B2 PdCu (Pm-3m), -1% uniaxial strain along [110] by DFT-r2SCAN → mean Fermi velocity 4.212 10⁵ m/s, Drude plasma energy (mean over directions) 5.980 eV, resistivity times mean free path, ρλ (mean over directions) 9.967 10⁻¹⁶ Ω m², energy relative to the unstrained cell 0.536 meV/atom, uniaxial stress, positive in tension -1.239 GPa
GeSi3 (P3m1) by DFT-PBEsol (remark: without LO-TO splitting) → highest zone-center phonon 490 cm-1 [measured: Si0.75Ge0.25 (diamond-type random alloy, Fd-3m): highest zone-centre phonon 502 cm⁻¹ (film, 300 K, Raman scattering)]